NiMnO4H2 (P21/c) by r²SCAN+rVV10 -> enthalpy of formation -1.51 eV atom⁻¹
SnPbS3 (Cmce) by r2SCAN -> crystallographic density D_x 4.78 g/cm³, E_hull (compound itself excluded from the hull) 60 meV atom⁻¹, cohesive energy 3.50 eV atom⁻¹ [experiment: SnPbS3 (orthorhombic, Pnma): density = 5.96 g/cm³]
NiSb2O4 (P42/mbc) by r²SCAN+U+rVV10 -> net magnetization 0.00 μ_B/atom
Zr2CAs (R-3m) by r2SCAN -> enthalpy of formation -1.11 eV atom⁻¹
Sn6Au3Nd2 (I4mm) by r2SCAN -> V/N 25.2 Å^3/atom
KAgF4 (potassium tetrafluoroargentate(III)) (I4/mcm) by G₀W₀@r²SCAN (with r²SCAN's spin-orbit coupling added) -> computed spin-orbit-corrected G0W0 minimum direct gap 5.93 eV, computed difference between the direct and fundamental band gaps (G0W0+SOC) 0.10 eV
CsGaS2-mC16 (C2/c) by PBE -> V/N 33.1 Å^3/atom [experiment: volume = 30.83 Å³/atom (diffraction)]
Na4Cu5O10 (C2/m) by r2SCAN -> largest site-resolved magnetic moment 0.09 Bohr magnetons, saturation magnetic polarisation J_s 0.05 T, absolute DOS spin polarization at E_F 96 %, energy gain of the FM state over the most stable alternative spin configuration 8 meV per magnetic atom
Al2LaCa (Amm2) by r2SCAN -> net magnetization 0.00 μ_B/atom
Cr2Li5H13 (C2/m) by r2SCAN -> net magnetization 0.10 μ_B/atom
C8H6O4S2 (P-1) by HISS -> band gap calculated with HISS 2.90 eV, computed difference between the lowest direct and fundamental band gaps (E_dir − E_g) in HISS 0.00 eV
SnMnLi2Se4 (Pmn21) by r2SCAN -> enthalpy of formation -0.97 eV atom⁻¹
IrRhBa2N2 (I4/mmm) by r²SCAN+rVV10 -> enthalpy of formation -0.69 eV atom⁻¹
ScYLi2O4 (P2/c), ion: O, by: vacancy, directions: 1 by a learned potential (on structures that it relaxed and DFT didn't) -> activation energy for oxygen migration by the vacancy mechanism along the most favourable path, from a machine-learned interatomic potential 1.40 eV
SrKI3 (Cmcm) by r²SCAN+rVV10 -> computed minimum direct band gap 4.35 eV
MnSr2Li2N4 (Cc) by r2SCAN -> V/N 14.1 Å^3/atom
PtCaO3 (P6322) by HSE06 -> computed minimum direct band gap 4.15 eV, crystallographic density D_x 6.83 g/cm³, E_hull (compound itself excluded from the hull) 55 meV atom⁻¹
Ag5As2O8 (P-4) by r2SCAN -> V/N 14.9 Å^3/atom
Cd2SrTeO6 (P21) by r²SCAN+rVV10 -> crystallographic density D_x 6.84 g/cm³, E_hull (compound itself excluded from the hull) 20 meV atom⁻¹, cohesive energy 4.21 eV atom⁻¹
NaYVO4 (P-421m) by r²SCAN+U -> enthalpy of formation -2.96 eV atom⁻¹
CrCs3O4F (I4/mcm), compare: mixture by PBE against the same mixture -> PBE decomposition energy E_d (compound minus competing-phase mixture) 1 meV atom⁻¹
AgPd2Si (P4/mmm) by r2SCAN -> enthalpy of formation -0.39 eV atom⁻¹
GaSBr (P3m1) by r²SCAN+rVV10 -> net magnetization 0.00 μ_B/atom
CsRu(PO4)2 (P-3) by r2SCAN -> V/N 15.5 Å^3/atom